Calculated properties

Pt2TaSe6 (No. 164)
functional: DFT (LDA)
remark: doubtful: it includes the strain energy of another functional's geometry
E_form: -0.49 eV/atom

calcite-type FeBO3 (R-3c)
functional: AM05
remark: not the ground state
magnetic moment per atom: 0.93 μB per atom

In6TeSSe4, isolated sheet
functional: DFT-HSE06
remark: doubtful
EA: 3.85 eV

WTaCSi (No. 160)
functional: DFT-r2SCAN
electronic density of states near the Fermi level (within about 0.2 eV): 0.692 states/eV per atom
average v_F: 4.322 10⁵ m/s

SnSeTe (No. 156)
functional: SCAN
remark: doubtful: it includes the strain energy of another functional's geometry
E_form: -0.11 eV/atom

ordered Sn0.5Si0.5O2 (No. 65), +1.6% (100) biaxial strain
functional: DFT-PBE
strain-induced change in total energy: 7.468 meV/atom
average in-plane stress (tensile positive): 7.342 GPa

Cd8Se3Te5 (Pm), -3.6% uniaxial strain along [010], other dimensions held
functional: DFT (LDA)
remark: doubtful: the gap is so narrow that the bands may be crossed or inverted
calculated minimum direct energy gap: 0.094 eV

Ag2Pt (No. 139)
functional: DFT-PBE
cell volume per atom: 16.9 Å³/atom

ordered Ga0.25Al0.75As (No. 38), -2.4% (100) biaxial strain
functional: DFT-PBEsol
cell volume per atom: 22.1 Å³/atom

manganese bismuth (MnBi) (No. 194)
functional: AM05
cell volume per atom: 21.9 Å³/atom
lab value: volume 24.50 Å³/atom (diffraction)

CdPbTe2 (No. 156)
functional: PET-OMat-S (machine-learned potential)
remark: without LO-TO splitting
highest optical phonon frequency at Γ: 127 cm^-1

Pb2ZrTiO6 (Pmm2), +1% biaxial strain in the (010) plane
functional: SevenNet-0 (machine-learned potential)
cell volume per atom: 14.7 Å³/atom

bilayer iridate Ir2Sr3O7 (No. 68)
functional: DFT-PBEsol
remark: doubtful
electronic density of states near the Fermi level (within about 0.4 eV): 0.513 states/eV per atom

ordered Mo0.25W0.75S1.5Se0.5 (No. 8), uniaxial strain ε = -0.8% along [001]
functional: PBE+D3(BJ)
cell volume per atom: 17.9 Å³/atom

PdSe (P42/m), -1% uniaxial strain along [100]
functional: MACE-MPA-0 (machine-learned potential)
strain-induced change in total energy: 0.371 meV/atom
axial stress under uniaxial loading (tensile positive): -0.569 GPa

GeIn3SbSe7 (No. 156), lattice fixed to that of GeBi3SbSe7
functional: rev-vdW-DF2
remark: doubtful: the gap is so narrow that the bands may be crossed or inverted
calculated electronic band gap: 0.06 eV

AlIn2N3 (No. 44)
functional: revPBE
calculated electronic band gap: 0.67 eV

AlFe3H (No. 221)
functional: DFT-r2SCAN
electronic density of states near the Fermi level (within about 0.2 eV): 0.502 states/eV per atom
spin polarization ratio near the Fermi energy: -27.76 %
maximum local spin moment: 2.414 μB

CdI2-type MgBr2 (P-3m1), -1% biaxial strain in the (0001) plane
functional: PBE+D3(BJ)
remark: doubtful
linear birefringence (e-ray index minus o-ray index): -0.092

ordered Zr0.5Ti0.5Si0.75Ge0.25 (No. 6), under +0.75% shear between [100] and [001]
functional: DFT-PBEsol
avg. NN distance r_NN: 2.547 Å
minimum first-shell coordination distance d_min of Ti: 2.562 Å
longest Ti bond length in the first coordination shell: 2.832 Å

Sb2SeTe2, sheet, -1% uniaxial strain along a shortest lattice vector
functional: PBE+D3(BJ)+SOC
remark: doubtful
ionization potential: 5.30 eV

ordered MoNbSe1.5Te2.5, isolated sheet
functional: DFT-r2SCAN
remark: doubtful
WF: 4.89 eV

Ag3In (P-3m1), +2.4% biaxial strain in the (0001) plane
functional: DFT-PBEsol
electronic density of states near the Fermi level (within about 0.2 eV): 0.284 states/eV per atom
average in-plane stress (tensile positive): 3.232 GPa

ordered Si0.5Ge0.25Sn0.25 (No. 156), +1.6% strain along the [11-20] axis, no transverse cell relaxation
functional: GFN1-xTB (tight binding)
strain-induced change in total energy: 1.930 meV/atom
axial stress under uniaxial loading (tensile positive): 1.588 GPa